{"compound": "O2 S1", "space_group": "Aea2", "system": "[100] axis strained by +1.6%, remaining dimensions unchanged", "method": "HSE06+D3", "onset of strong absorption (10 per μm) [eV]": 5.353, "reflectance at 589 nm [%]": 4.687, "refractive index at 589 nm": 1.553, "extinction coefficient at 589 nm": 0.000, "refractive index at 193 nm": 2.175, "extinction coefficient at 193 nm": 0.250, "measured": "O2 S1 (Aea2): refractive index = 1.48 (film, at 670 nm, 85 K, two-angle laser interferometry)"}
{"compound": "Hf1 Nb1 S3 Te1", "space_group": "P3m1", "system": "ε_[1-100] = -0.75%, uniaxial", "method": "r²SCAN+rVV10", "energy relative to the unstrained cell [meV/atom]": 0.531, "uniaxial stress, positive in tension [GPa]": -0.930}